First-principles data

crystal  symmetry  system  theory  volume [Å3/atom]  expt.
HgCs2Te  No. 225  -  r²SCANh  45.5  -
CoCu2GdBa2O7  No. 47  -  r²SCAN+U  13.5  -
Al5Ti2Sc  No. 139  -  revTPSS  16.5  -
Cu4La2Ge3As  No. 99  -  r2SCAN meta-GGA  18.1  -
GaMg16Ba2  No. 12  -  r2SCAN meta-GGA  25.9  -
ordered Ba0.5Sr0.5O2  No. 12  -  r2SCAN meta-GGA  16.1  -
ZrSiSe  No. 129  -  r2SCAN meta-GGA  18.9  volume 18.30 Å³/atom (diffraction)
ordered Hf0.5Zr2.5Si2  No. 83  -  r2SCAN meta-GGA  18.6  -
Sc2PCl2  No. 164  -  r²SCAN+rVV10  21.2  -
SnHgCu2Te2S2  No. 5  -  r²SCAN+rVV10  25.1  -
Ca32MnTi7N32  P1  -  r²SCANh  15.5  -
ZrGe2O6  No. 162  -  r2SCAN meta-GGA  10.4  -
stannite SnMgCu2Se4  -  -  r²SCAN+rVV10  23.7  -
LiMgAlF6  P321  -  r2SCAN meta-GGA  10.0  -
monoclinic NaSbS2  C2/c  -  r2SCAN meta-GGA  24.4  NaSbS2 (P-1): volume 23.95 Å³/atom (diffraction)
Zn3CuLa  No. 63  -  r²SCAN+rVV10  18.5  -
FeAlO5P  No. 14  -  r²SCAN+U  12.8  -
Y7ZnIn8Te16  Cm  -  HSEsol  31.9  -
SrZnO2  Pnma  -  r2SCAN meta-GGA  13.7  volume 13.90 Å³/atom (diffraction)
Sc6N5H  No. 12  -  r2SCAN meta-GGA  11.5  -
Pt15OsB16  No. 8  -  r2SCAN meta-GGA  11.6  -
Pb7Cu8Ho8Ba  No. 42  without spin polarization  r2SCAN meta-GGA  22.7  -
ZnRb2GeTe4  No. 121  -  HSE06+D3  31.5  -
YNbO8Te2  No. 64  -  r2SCAN meta-GGA  14.0  -
RhNb3  No. 223  -  r²SCAN+rVV10  16.9  volume 16.73 Å³/atom (diffraction)
L12 Pt3Mn  No. 221  -  r2SCAN meta-GGA  14.9  volume 14.80 Å³/atom (diffraction)
Mo2ZrO8  No. 164  -  rev-vdW-DF2  16.5  Mo2ZrO8 (C2/c): volume 13.00 Å³/atom (diffraction)
Y7ScZr8N16  P-1  -  r2SCAN meta-GGA  13.0  -
Zn3Ba2Si  No. 69  -  r2SCAN meta-GGA  27.7  -
Cs4SCl2  No. 141  -  r²SCAN+rVV10  42.8  -
VTiCu6Se8  No. 216  -  r2SCAN meta-GGA  22.2  -
Zn4Au4Na5  No. 87  -  r2SCAN meta-GGA  21.0  -